We ran r2SCAN, from the optical spectrum on orthorhombic CaGe (Cmcm) and found that its intraband plasma energy ħω_p is 2.95 eV.
We ran r²SCAN on hexagonal Ba4BeO3Te2 (P63/mmc) and found that its r2SCAN-calculated ε_inf is 4.38.
When trigonal Sr2AlSbO6 (P-3m1) is calculated with r²SCAN, the formation energy from the elements is -2.75 eV/atom.
We ran r2SCAN+rVV10 on KNbB2O6 (Pna21) and found that its wavenumber of the softest optical phonon is 33 1/cm, its highest Γ-point phonon frequency including LO–TO splitting is 1536 1/cm, its total width Δω of the hyperbolic spectral ranges is 741 1/cm and its lowest polar phonon frequency is 62 1/cm.
We ran r²SCAN on orthorhombic Ba(ClO4)2 (barium perchlorate) (Fddd) and found that its formation energy from the elements is -0.71 eV/atom. Experimentally, Ba(ClO4)2 (phase not stated) has a formation enthalpy of -809.8 kJ/mol (298 K).
When Rb3SnP3S8 (Cmcm) is calculated with an independent-particle absorption spectrum (r2SCAN, shifted to HSE06's gap), the Δn(589 nm) is 0.368, the index of refraction n for 589 nm light is 2.39 and the calculated offset of the absorption edge above Eg is 0.41 eV.
When monoclinic KScSeS (P2/m) is calculated with HSE06, the calculated direct band gap is 2.46 eV.
When LiCdAs (P4/nmm) is calculated with HSE06, the calculated direct band gap is 0.63 eV.
We ran r²SCAN on alpha-lithium metaaluminate and found that its volume per atom is 8.0 Å³/atom. When LiAlO2 (P41212) is measured, the volume is 10.52 Å³/atom (diffraction).
We ran a calculation of effective masses (r2SCAN on HSE06's structure, without spin-orbit coupling) on B1 strontia and found that its mean hole effective mass mh* is 1.40 m₀, its m*_DOS,e is 1.20 m₀, its electron effective mass in the lightest direction is 0.52 m₀, its m*e along the heaviest axis is 0.52 m₀, its energy separation to the next conduction band at the CBM is 4.72 eV and its hole density-of-states effective mass is 4.87 m₀. Experimentally, it has an electron mass of 0.77 m_e (polaron, Hall mobility).
We ran HSE06 on tetragonal CaRe2O8 (calcium perrhenate) (P4/nnc) and found that its volume per atom is 18.8 Å³/atom.
When hexagonal Tl2TaMoS4 (P-6m2) is calculated with rev-vdW-DF2, the volume per atom is 21.8 Å³/atom.
We ran r²SCAN on trigonal W2Re (P-3m1) and found that its density ρ is 19.75 g/cc, its ΔE vs. competing phases is 71 meV/atom, its energy of cohesion is 7.76 eV/atom and its electronic DOS g(EF) is 0.71 per eV per atom.
We ran r²SCAN on tetragonal LiIn2 (I4/mmm) and found that its volume per atom is 22.2 Å³/atom.
We ran HSE06 on monoclinic RbBrClF (P21/m) and found that its calculated direct band gap is 4.16 eV.
When hexagonal Pt2Si3 (P63/mmc) is calculated with r²SCAN, the density ρ is 9.91 g/cc, the ΔE vs. competing phases is 17 meV/atom, the energy of cohesion is 5.61 eV/atom and the electronic DOS g(EF) is 0.24 per eV per atom.
We ran r²SCAN on tetragonal Hf4ZnSi (P4/mcc) (wavelength: 1064, thickness: 10) and found that its minimum plasma energy over polarizations is 2.70 eV, its ωp,mid/ωp,max (principal values) is 0.61, its spectral reflectance at 1064 nm is 61 %, its localized surface plasmon resonance quality factor −ε1/ε2 at 1064 nm is 0.09, its L* colour parameter is 78 and its a* value is 0.00.
When ZrTiTe4 (P-3m1) is calculated with r2SCAN+D4, the formation energy from the elements is -0.94 eV/atom.
When trigonal HfSe2 (hafnium diselenide) (P-3m1) is calculated with HSE06+D3, the formation energy from the elements is -1.53 eV/atom.
When orthorhombic LiInI (Cmcm) is calculated with r2SCAN+rVV10, the formation energy from the elements is -0.82 eV/atom.
We ran derived from perturbation theory for the dielectric response (r2SCAN) on Pb3Bi2Se6 (R-3m) and found that its greatest of the three principal refractive indices is 4.28 and its average Born effective charge of Pb is 4.50 e.
We ran r²SCAN on trigonal NaAsF6 (sodium hexafluoroarsenate) (P312) (remark: without LO-TO splitting) and found that its maximum zone-center phonon frequency (no LO-TO splitting) is 686 1/cm.
We ran AMSET (r2SCAN's bands fitted to HSE06's, with spin-orbit coupling) on monoclinic Ag2ZnSiS4 (Pc) (temperature: 300, bands: hse06, carriers: holes, doping: 19) and found that its AMSET thermopower at 300 K for 10¹⁹ cm⁻³ hole doping is 290 μV/K, its AMSET-calculated p-type power factor maximized over carrier concentration at 300 K is 5.1 μW/(cm K²) and its p-type zT_max at 300 K for an assumed κ_lat is 0.14.
We ran r²SCAN on ErGa3 (Pm-3m) (remark: 4f moments left out) and found that its net spin moment is 0.00 μB per atom.